Calculated properties

compound, symmetry, case, theory, result, measured
tetragonal Rb2TeBr5Cl, I4, -, PBEsol, average electron effective mass 0.46 mₑ, -
rhombohedral intermetallic BaAu2Sn, R-3m, -, PBEsol, electronic DOS in a window of about ±0.2 eV centered on the Fermi energy 0.458 states/eV per atom; average Fermi velocity 6.765 10⁵ m/s; modulus of rigidity (Hill average) 18.83 GPa; Young's modulus (Voigt–Reuss–Hill average) 50.40 GPa; elastic stiffness coefficient c11 87.84 GPa; elastic stiffness coefficient c12 45.03 GPa, -
CaCdF4, I41/amd, -, SevenNet-0 (machine-learned potential), lowest optical phonon frequency at Γ (imaginary shown as negative) -35.68 cm⁻¹, -
monoclinic ordered NiTe0.25S0.75, Pm, -, r²SCAN+rVV10, minimum distance from Te to its nearest neighbors 2.444 Å; maximum first-shell bond length around tellurium 2.597 Å, -
triclinic intermetallic Ta8MnMo, P-1, pressure: 7.5 GPa, r2SCAN, lowest optical phonon frequency at Γ (imaginary shown as negative) 113.4 cm⁻¹, -
hexagonal titanium zinc indium nitride Ti4ZnInN2, P-6m2, -, r2SCAN, formation energy per atom -1.18 eV per atom, -
orthorhombic yttrium bismuth antimonide Y4Bi3Sb, Cmmm, -, r2SCAN, lowest optical phonon frequency at Γ (imaginary shown as negative) 54.28 cm⁻¹, -
tetragonal ordered CuIn0.5Ga0.5Te2, I-42m, +1.5% biaxial (001) strain at constant perpendicular cell length, r²SCAN0, computed minimum vertical band gap 1.456 eV, "CuIn0.5Ga0.5Te2 (alloy, I-42d): band gap = 1.27 eV (film, optical absorption)"
tetragonal cobalt boride Co2B, I4/mcm, -, HSEsol, electronic DOS in a window of about ±0.4 eV centered on the Fermi energy 0.217 states/eV per atom; degree of spin polarisation around E_F -27.79 %; largest local spin magnetic moment μ_spin 1.627 Bohr magnetons, "ordered moment = 0.8 μB (tetragonal CuAl2-type, for Co)"
monoclinic strontium lead oxide Sr2PbO4, P21/m, -, HSE06, computed minimum vertical band gap 3.199 eV, "Sr2PbO4 (orthorhombic Pbam): band gap = 1.75 eV (powder, 300 K, UV-Vis diffuse reflectance)"
monoclinic Mg3BeTe2S2, Cm, -, PBEsol, longitudinal wave velocity of the polycrystalline aggregate 4.679 km/s; isotropic aggregate V_S 2.301 km/s; Debye temperature from elastic wave velocities 263.8 K, -
Hf3Ru6In2Ga, Immm, -, MACE-MPA-0 (machine-learned potential), formation energy per atom -0.50 eV per atom, -